{"formula": "Ba3SiO2", "sg": "P-42m", "xc": "DFT-r2SCAN", "V/N [Å3/atom]": 25.7}
{"formula": "gadolinium oxybromide (GdOBr)", "sg": "R-3m, No. 166", "xc": "r2SCAN+rVV10", "V/N [Å3/atom]": 21.4}
{"formula": "NaCuTe", "sg": "P4/nmm", "xc": "DFT-r2SCAN", "V/N [Å3/atom]": 22.5, "expt.": "volume = 22.73 Å³/atom (diffraction)"}
{"formula": "Ca2CrO4Cl", "sg": "Pbcm, No. 57", "xc": "r2SCAN+U", "V/N [Å3/atom]": 15.2, "expt.": "volume = 15.31 Å³/atom (diffraction)"}
{"formula": "MgMn2As2", "sg": "P-3m1, No. 164", "xc": "r2SCAN+rVV10", "V/N [Å3/atom]": 19.2}
{"formula": "AsClF4", "sg": "Cmcm, No. 63", "xc": "r2SCAN+D4", "V/N [Å3/atom]": 17.6}
{"formula": "Hf2ZnAl3", "sg": "R-3m, No. 166", "xc": "DFT-r2SCAN", "V/N [Å3/atom]": 16.8}
{"formula": "Ca2Ir3Ga", "sg": "R-3m", "xc": "DFT-r2SCAN", "V/N [Å3/atom]": 17.8}
{"formula": "MnFeO3", "sg": "R3, No. 146", "xc": "r2SCAN+U", "V/N [Å3/atom]": 10.1}
{"formula": "Tl2SnS3", "sg": "C2/m, No. 12", "xc": "DFT-r2SCAN", "V/N [Å3/atom]": 28.3, "expt.": "volume = 27.15 Å³/atom (diffraction)"}
{"formula": "GaAl2N3", "sg": "Cm, No. 8", "xc": "DFT-HSE06", "V/N [Å3/atom]": 10.7}
{"formula": "Rb2Pt3Te4", "sg": "Fmmm, No. 69", "xc": "DFT-r2SCAN", "V/N [Å3/atom]": 32.6}
{"formula": "Zr2TiGeO8", "sg": "I-42m, No. 121", "xc": "DFT-r2SCAN", "V/N [Å3/atom]": 10.4}
{"formula": "La2Ta2N5F", "sg": "Cm", "xc": "r2SCANh", "V/N [Å3/atom]": 13.6}
{"formula": "RbCuBr2", "sg": "I4/mcm, No. 140", "xc": "r2SCAN+rVV10", "V/N [Å3/atom]": 31.8}
{"formula": "CsGeBr2Cl", "sg": "Cm, No. 8", "xc": "r2SCAN+rVV10", "V/N [Å3/atom]": 33.8}
{"formula": "tantalum oxide dichloride (TaOCl2)", "sg": "P6/mmm, No. 191", "xc": "DFT-r2SCAN", "V/N [Å3/atom]": 30.1}
{"formula": "MnWBr5", "sg": "C2/m", "xc": "r2SCAN+U+rVV10", "V/N [Å3/atom]": 30.1}
{"formula": "LiCuP2N4", "sg": "I-4, No. 82", "xc": "DFT-r2SCAN", "V/N [Å3/atom]": 9.4}
{"formula": "bismuthyl chloride (BiOCl)", "sg": "P4/ncc, No. 130", "xc": "r2SCAN+rVV10", "V/N [Å3/atom]": 20.8, "expt.": "BiOCl (P4/nmm): volume = 18.49 Å³/atom (293 K, diffraction)"}
{"formula": "IrO2", "sg": "Pa-3", "xc": "DFT-r2SCAN", "V/N [Å3/atom]": 9.7, "expt.": "IrO2 (P42/mnm): volume = 10.68 Å³/atom (diffraction)"}
{"formula": "Cs2AgCuO4", "sg": "Amm2", "xc": "DFT-r2SCAN", "V/N [Å3/atom]": 23.2}
{"formula": "KPdI3", "sg": "Cmmm, No. 65", "xc": "r2SCAN+rVV10", "V/N [Å3/atom]": 43.2}
{"formula": "BiTeF", "sg": "P3m1", "xc": "r2SCAN+rVV10", "V/N [Å3/atom]": 24.7}
{"formula": "Pt3Au2Ga6Al4", "sg": "R-3m", "xc": "DFT-r2SCAN", "V/N [Å3/atom]": 17.9}
{"formula": "Li2SiSe3", "sg": "Cmc2_1, No. 36", "xc": "r2SCAN+rVV10", "V/N [Å3/atom]": 22.7}
{"formula": "NiAs2O6", "sg": "P-31m, No. 162", "xc": "DFT-PBE", "V/N [Å3/atom]": 10.1}
{"formula": "Li2CoCrO4", "sg": "R-3m, No. 166", "xc": "r2SCAN+U", "V/N [Å3/atom]": 8.3}
{"formula": "CsAu3S2", "sg": "P-3m1, No. 164", "xc": "DFT-r2SCAN", "V/N [Å3/atom]": 30.0, "expt.": "volume = 28.11 Å³/atom (diffraction)"}
{"formula": "KTiCrH7", "sg": "Cmme, No. 67", "xc": "DFT-PBE", "V/N [Å3/atom]": 9.4}
{"formula": "KAg2F6", "sg": "Aea2, No. 41", "xc": "DFT-r2SCAN", "V/N [Å3/atom]": 15.3}
{"formula": "ScInS2", "sg": "R-3m, No. 166", "xc": "r2SCAN+rVV10", "V/N [Å3/atom]": 22.3}